[r²SCAN] Mo2CuO7 (P2/c, no. 13): heat of formation = -1.76 eV atom⁻¹
[r²SCAN] Os3Re (P6_3/mmc, no. 194), neutral vacancy on the osmium sublattice (V_Os), at the Os-rich extreme: E_f = 3.47 eV
[r²SCAN] (100) Al2Na7Sb5 surface (P2_1/m, no. 11): r2SCAN E_ads(CH4, molecular) = -0.11 eV
[r2SCAN with spin-orbit coupling] GaIn2Cu3Se6 (C2, no. 5): energy gap from the r2SCAN meta-GGA with spin-orbit interaction = 0.19 eV
[the study of a defect (r2SCAN, along one configuration coordinate)] KAlO2 (Pbca), Be on Al's site: defect Huang-Rhys factor S = 16.6, room-temperature spectral width of the acceptor emission = 0.76 eV
[r²SCAN] (10-1) Sn3PdEr3 surface (C2/m, no. 12): specific surface energy = 1.09 J/m2
[r2SCAN+rVV10] RbSbCl6 (C2/c): ρ = 3.18 g/cm3, ΔE vs. competing phases = -84 meV/atom, cohesive energy = 2.78 eV atom⁻¹
[r²SCAN] CrAg2F8 (P2_1/c, no. 14): highest magnetic moment on any atom = 1.56 Bohr magnetons, net magnetization = 0.00 T, E(lowest non-FM order) − E(FM) = -42 meV per magnetic atom
[HSE] MoSb2O6 (Fmm2, no. 42): theoretical E_gap = 3.00 eV
[r²SCAN] V3NaO8 (P2_1/m, no. 11): ρ = 3.38 g/cm3, ΔE vs. competing phases = -12 meV/atom, cohesive energy = 5.65 eV atom⁻¹
[r²SCAN] γ-Ge3N4 (Fd-3m), (100) surface, another cut: specific surface energy = 2.12 J/m2
[r²SCAN] Rh4Y2Li3 (P-3m1, no. 164): net magnetic moment μ = 0.00 μ_B/atom
[r²SCAN] MgZn3S4 (P-43m), (210) surface: specific surface energy = 0.76 J/m2
[r²SCAN] (110) Heusler GaNbNi2 surface (Fm-3m, no. 225): r2SCAN E_ads(CH4, molecular) = -0.30 eV
[r2SCAN+D4] HfSe5 (Cmcm): net magnetic moment μ = 0.00 μ_B/atom
[r²SCAN] (01-12) NiTa surface (R-3m, no. 166): specific surface energy = 2.81 J/m2
[r2SCANh] ZnBe15Si16As32 (I-4, no. 82): heat of formation = -0.31 eV atom⁻¹
[HSE] Ga3ZnON3 (P1, no. 1): theoretical direct band gap = 2.65 eV
[r²SCAN] InBa2SbTe5 (Pnma, no. 62), elements: metals: minimum swap energy ΔE_swap over pairs of unlike atoms = 1.26 eV
[r²SCAN] Ga4SrO7 (C2/c, no. 15): cell volume per atom = 14.2 Å3/atom [measured: volume = 14.11 Å³/atom (diffraction)]
[r²SCAN] SrCu4As2 (R-3m): cell volume per atom = 16.8 Å3/atom [measured: volume = 17.08 Å³/atom (diffraction)]
[RPBE] (01-11) In2AuNi surface (P-3m1, no. 164), ISPIN = 1: work function φ = 4.13 eV
[r²SCAN] (100) Mg6YCa surface (Amm2, no. 38): specific surface energy = 0.74 J/m2
[the study of a defect (r2SCAN, against HSE06's band edges)] scheelite-type VErO4, copper interstitial (Cu_i): defect formation enthalpy at mid-gap EF under the growth conditions most favourable to the defect = 1.75 eV, energy to form the interstitial from its elemental reservoir at a mid-gap Fermi level = 1.75 eV
[r2SCAN, against HSE06's band edges] Bi2Ca2O5 (P-1, no. 2), nitrogen interstitial (N_i): donor transition level below the conduction band minimum = 2.03 eV, acceptor CTL w.r.t. VBM = 2.17 eV, deepest defect level measured from the nearest band edge = 1.71 eV
[HSE] NO3Br (P2_12_12_1, no. 19): theoretical E_gap = 3.73 eV
[r2SCAN+U] MoSc3O6 (R-3, no. 148): heat of formation = -3.42 eV atom⁻¹
[HSE] MnAgF4 (P2_1/c, no. 14) (remark: the magnetic order is undecided): highest magnetic moment on any atom = 3.28 Bohr magnetons, net magnetization = 0.54 T
[r2SCAN+U] NaCo3O6 (C2): shear modulus = 42 GPa, modulus of elasticity = 107 GPa
[r2SCAN+rVV10] BaLa3Te4 (Cmmm): cell volume per atom = 35.6 Å3/atom
[r²SCAN] Sr24Ca7PdO32 (R3m): bulk modulus B0 = 90 GPa
[an estimate of Ce³⁺'s light (PBEsol ΔSCF and a learned potential's force constants)] CaSbF5 (Cc, no. 9): estimated Ce³⁺ Stokes shift = 0.42 eV, est. emission FWHM per band (Ce³⁺ doublet, 300 K) = 257 meV